- Sn$_2$TiIn$_3$O$_6$ in C2/m, C2/m order with 56% unlike pairs: vdW-DF2 (remark: doubtful: it includes the strain energy of another functional's geometry) energy measured from that of the C2/m ordering with an unlike-pair fraction of 67% -9.132 meV per atom
- lonsdaleite elemental silicon, +1.5% shear strain between [11-20] and [0001]: r²SCAN calculated E$_{gap}$ 0.60 eV; vs experiment: unstrained Si (4-layer polytype, P63/mmc): band gap 1.2 eV (optical transmission)
- Ti2InSi in P4/mmm: TPSS E$_{form}$ -0.42 eV/atom
- LiS$_8$ in Cm, at 4.5 GPa: HSE06 density of states N(E) averaged over approximately E$_F$ ± 0.2 eV 0.147 states/eV per atom
- trigonal barium silicide, -3% uniaxial strain along [1-100]: PBEsol cell volume per atom 24.2 Å^3/atom; vs experiment: unstrained BaSi2 (P-3m1): volume 25.20 Å³/atom (diffraction)
- PdRh$_2$La$_2$Si$_3$ in Amm2: PET-MAD-S 1.6 (machine-learned potential) cell volume per atom 19.1 Å^3/atom
- HoSCl in Pmmn: CHGNet 0.3.0+D3(BJ) (machine-learned potential) cell volume per atom 25.8 Å^3/atom
- C$_{22}$H$_{12}$S$_2$ in P2$_1$, +4.5% shear strain between [010] and [100]: GW (G₀W₀@PBEsol) (remark: doubtful: the cells may differ in a second way, such as a distortion that only some of them made, so their differences needn't come from the stated change) calculated smallest direct gap 2.757 eV